Computed values

WNb₅ (C2/m) by HSE06 (remark: without LO-TO splitting) -> highest phonon wavenumber at q = 0 (without LO–TO splitting) 222 1/cm
AlGa₂P₂Sb (Cm), ε_biax = +2% in the (100) plane by LAK -> calculated band gap E_g 1.29 eV
BaCuP (I4₁md) by PBEsol -> elastic constant C33 134.4 GPa, elastic constant C44 34.74 GPa, ν_H 0.259, v_L (polycrystal) 4.470 km s⁻¹, aggregate shear-wave velocity V_S 2.551 km s⁻¹, Θ_D (elastic) 300.5 K
SrBi₂S₄ (Cmcm) by PBEsol -> average volume per atom 25.6 Å³ per atom
B₃PAsSb (P3m1), at 2 GPa by N12 (remark: without LO-TO splitting) -> highest phonon wavenumber at q = 0 (without LO–TO splitting) 788 1/cm
MgYPt4 (F-43m) by mBEEF -> average volume per atom 17.3 Å³ per atom
ordered KSe₀.₅S₀.₅ (P6₃mc), ε_biax = +3% in the (0001) plane by r2SCAN -> lowest optical phonon frequency at Γ (imaginary shown as negative) 42.04 1/cm, mean clamped-ion dielectric constant 3.350, long-wavelength refractive index n_∞ averaged over polarisation directions 1.830
open-framework Si (Si24), sheared by +3.38% between the [010] and [001] axes by r2SCAN -> E_strained − E_unstrained 2.842 meV atom⁻¹, shear stress component 1.242 GPa
CsAgZnSe₂ (I4̄m2) by r2SCAN+D3(BJ)-ATM -> calculated band gap E_g 1.20 eV
MgSc₂Hf (P4/mmm) by r2SCAN+SOC -> formation energy per atom -0.04 eV/atom
Y₂B₂O₄SeS (Cm) by SevenNet-l3i5 (machine-learned potential) -> formation energy per atom -2.51 eV/atom
NiPd₃Ag (C2/c) by r2SCAN -> mean interatomic distance between palladium and its 12 nearest neighbouring atoms 2.747 angstrom, mean interatomic distance between nickel and its 12 nearest neighbouring atoms 2.749 angstrom
Al4N3P (Pmm2) by PBEsol+D3(BJ) -> average volume per atom 12.1 Å³ per atom
KTaO₃ (Pm3̄m), -1.2% [001] uniaxial strain by LAK -> average volume per atom 12.8 Å³ per atom; vs experiment: unstrained KTaO3 (Pm-3m): volume = 12.69 Å³/atom (298 K, diffraction)
YZnPO (R3̄m), sheared by +4.5% between the [11̄00] and [112̄0] axes by PBEsol -> lowest optical phonon frequency at Γ (imaginary shown as negative) 83.79 1/cm
CuHg₂GaS₄ (I4̄2m) by HSE06 -> directional harmonic mean hole mass ⟨1/m_h*⟩⁻¹ 0.322 m_e
Ca₂NbO₃ (C2/m) by TASK (remark: doubtful: a missing or small moment may come from starting with too little spin, or none) -> electronic density of states near the Fermi level (within about 0.4 eV) 0.235 states/eV per atom
VNi₆Cd (P4/mmm) by r2SCAN+rVV10 -> electronic density of states near the Fermi level (within about 0.2 eV) 0.864 states/eV per atom
MgBi₂Te₄ (R3̄m), sheared by +3.6% between the [0001] and [11̄00] axes by rVV10 (remark: without LO-TO splitting) -> highest phonon wavenumber at q = 0 (without LO–TO splitting) 203 1/cm
ordered Ti₀.₅Hf₀.₅ (P4/mmm) by r2SCAN -> average volume per atom 19.7 Å³ per atom
In₄AlN₂As₃ (R3m), lattice fixed to that of Ga₄AlN₂As₃ by HSE06 -> electronic density of states near the Fermi level (within about 0.2 eV) 0.074 states/eV per atom
Nb₃SeTe₈ (C2/m) by HISS -> electronic density of states near the Fermi level (within about 0.4 eV) 0.424 states/eV per atom
BaSrCdBr₆ (Imm2) by HSE06 -> lowest optical phonon frequency at Γ (imaginary shown as negative) -59.69 1/cm
Sn3PtS7Te (R3m) by HSE06 -> average volume per atom 24.3 Å³ per atom